Simulation summary

Calculations on the (11-20) surface of ZrHf (No. 187) (6.3 Å film) with WC yield a work function of 3.21 eV. Calculations on the (0001) surface of dhcp Al (P63/mmc) (16.6 Å film) with GGA-PBE yield a work function of 4.11 eV. Experimentally, Al (Fm-3m) has a work function of 4.2 eV (approximate). Calculations on the (001) surface of Sn4Pt (No. 68) (12.8 Å film) with r²SCAN yield a work function of 4.36 eV. As measured, Sn4Pt (orthorhombic Sn4Pt, Ccce) has a work function of 4.7 eV (film, (010) face, photoemission secondary electron cut-off). With GGA-PBE, we obtain for a (11-20)-oriented film of TaTiC (about 9 Å thick, with V for the outermost Ta) a work function of 3.30 eV. With PBE+D3, we obtain for an As substitutional on Se (As_Se) in a sheet of gallium selenide (25% As) (remark: doubtful) a work function of 5.14 eV. Calculations on the (101) surface of CuO (P42/mmc) (7.6 Å film) with GGA-PBEsol yield a work function of 5.41 eV. As measured, CuO (C2/c) has a work function of 5.34 eV (photoemission). Calculations on the (11-20) surface of NiFeMn (No. 156) (3.6 Å film) with GGA-PBEsol (remark: doubtful) yield a work function of 4.55 eV. With GGA-PBEsol, we obtain for the (110) surface of AuIrMn2 (No. 123) (4.0 Å film) (remark: not the ground state) a work function of 4.79 eV. Calculations on the (100) surface of WTa (No. 65) (14.4 Å film) with GGA-PBE yield a work function of 3.98 eV. Calculations on a (10-10) film of Ta2NbP3 (about 10 Å thick ({11-20} on the underlying hexagonal axes)) with r2SCAN+rVV10 yield a work function of 4.22 eV. With GGA-PBE, we obtain for the (11-20) surface of AuPtBa2As2 (No. 187) (4.5 Å film) a work function of 3.27 eV. With GGA-PBEsol, we obtain for the (010) surface of ZrTiN2 (Pmmn) (8.8 Å film) a work function of 2.48 eV. Calculations on the (010) surface of Sn2Ni3Ag2 (No. 8) (8.0 Å film) with r²SCAN yield a work function of 4.51 eV. With LDA, we obtain for the (11-20) surface of β-MoB2 (R-3m) (4.5 Å film) a work function of 5.33 eV. Calculations on a Si substitutional on Ge (Si_Ge) in a sheet of PbAl2GeI2 (1 in 4) with GGA-PBE (remark: doubtful) yield a work function of 3.99 eV. Calculations on the (11-20) surface of ScY (No. 187) (13.8 Å film) with GGA-PBEsol yield a work function of 3.05 eV. Calculations on a (001) film of Pb (about 7 Å thick, with Ge for the outermost Pb) with GGA-PBE yield a work function of 4.04 eV. With r2SCAN+rVV10, we obtain for a (001)-oriented film of Ni4HfAs2 (about 8 Å thick (on the ordered crystal's own axes), with Co for the outermost Ni) (remark: doubtful) a work function of 4.55 eV. Calculations on a (001)-oriented film of scandium antimonide (about 12 Å thick) with GGA-PBE yield a work function of 4.31 eV. With LDA, we obtain for the (100) surface of TiWO4 (No. 119) (5.8 Å film) a work function of 4.43 eV. With LDA, we obtain for a (100) film of Nb2C (about 11 Å thick) a work function of 3.61 eV. Calculations on the (11-20) surface of WC-type molybdenum mononitride (4.3 Å film) with LDA yield a work function of 4.23 eV. Experimentally, MoN (phase not stated) has a work function of 5.33 eV (capacitor top electrode material). With optB88-vdW, we obtain for the (010) surface of IrTiSi2 (No. 26) (4.6 Å film) a work function of 5.01 eV. With GGA-PBE, we obtain for a (001) film of In (about 13 Å thick, with Sb for the outermost In) a work function of 4.57 eV. With GGA-PBE, we obtain for the (100) surface of FeMnCaP2 (No. 119) (5.7 Å film) (remark: doubtful) a work function of 3.57 eV. With HSE, we obtain for a freestanding sheet of 2H graphite (carbon) (1 layer) (remark: doubtful) a work function of 4.31 eV. Experiment gives C (graphene monolayer, P63/mmc) a work function of 4.41 eV (monolayer, UPS). Calculations on the (001) surface of W2Ti (No. 69) (13.3 Å film) with LDA yield a work function of 5.27 eV. With GGA-PBE, we obtain for the (110) surface of TiHfN2 (No. 123) (6.5 Å film) a work function of 2.53 eV. Calculations on a (001)-oriented film of manganese ditelluride (about 8 Å thick) with r²SCAN yield a work function of 5.12 eV. With GGA-PBEsol, we obtain for the (100) surface of NiPtSi2 (No. 31) (10.5 Å film) a work function of 4.96 eV. Calculations on the (110) surface of B2 ZnLa (10.6 Å film) with r²SCAN yield a work function of 2.91 eV. Calculations on the (100) surface of Si3C2Ge (I-4m2) (4.9 Å film) with GGA-PBEsol yield a work function of 4.99 eV.